First-principles data

* HfIr₇ in Fm-3m: PET-OMat-S (machine-learned potential) longitudinal acoustic velocity (polycrystalline average) 5.087 km/s, polycrystalline transverse sound velocity 2.963 km/s, Debye temperature from elastic constants 396.6 K
* MgYIr₄ in F-43m: MACE-MPA-0 (machine-learned potential) longitudinal acoustic velocity (polycrystalline average) 4.442 km/s, polycrystalline transverse sound velocity 2.078 km/s, Debye temperature from elastic constants 269.3 K
* neptunium (Np) in P4/nmm: DFT-r2SCAN longitudinal acoustic velocity (polycrystalline average) 3.889 km/s, polycrystalline transverse sound velocity 2.119 km/s, Debye temperature from elastic constants 267.7 K; vs expt.: Np (Pnma): longitudinal speed of sound = 3.34 km/s (polycrystal, 298 K, Ultrasonic pulse overlap), transverse speed of sound = 2 km/s (polycrystal, 298 K, Ultrasonic pulse overlap); Np (α, Pnma): Debye temperature = 188 K
* L12 VRh₃: PET-OMat-S (machine-learned potential) longitudinal acoustic velocity (polycrystalline average) 6.412 km/s, polycrystalline transverse sound velocity 3.733 km/s, Debye temperature from elastic constants 515.0 K
* SrAg₂Te₂ in C2/c: HISS longitudinal acoustic velocity (polycrystalline average) 2.889 km/s, polycrystalline transverse sound velocity 1.431 km/s, Debye temperature from elastic constants 151.1 K
* In₂Ga₂AlSb₅ in C2: PET-OMat-S+D3(BJ) (machine-learned potential) longitudinal acoustic velocity (polycrystalline average) 3.789 km/s, polycrystalline transverse sound velocity 2.070 km/s, Debye temperature from elastic constants 218.2 K
* PuIn3 in Pm-3m: MACE-MPA-0 (machine-learned potential) (remark: not the ground state) longitudinal acoustic velocity (polycrystalline average) 3.187 km/s, polycrystalline transverse sound velocity 1.906 km/s, Debye temperature from elastic constants 213.7 K
* ScPdLiAl in I-4m2: MACE-MPA-0 (machine-learned potential) longitudinal acoustic velocity (polycrystalline average) 5.421 km/s, polycrystalline transverse sound velocity 3.031 km/s, Debye temperature from elastic constants 397.5 K
* Cr4AgCdSe8 in F-43m: PET-OMat-S (machine-learned potential) longitudinal acoustic velocity (polycrystalline average) 4.054 km/s, polycrystalline transverse sound velocity 1.936 km/s, Debye temperature from elastic constants 229.9 K
* MnGa₂SbO₈ in Cmmm: DFT-PBEsol longitudinal acoustic velocity (polycrystalline average) 7.397 km/s, polycrystalline transverse sound velocity 3.965 km/s, Debye temperature from elastic constants 608.0 K
* half-Heusler URhSb: MACE-MPA-0 (machine-learned potential) longitudinal acoustic velocity (polycrystalline average) 4.159 km/s, polycrystalline transverse sound velocity 2.056 km/s, Debye temperature from elastic constants 241.9 K
* La3Cu4In4 in I-43m: PET-OMat-S (machine-learned potential) longitudinal acoustic velocity (polycrystalline average) 3.661 km/s, polycrystalline transverse sound velocity 1.800 km/s, Debye temperature from elastic constants 210.2 K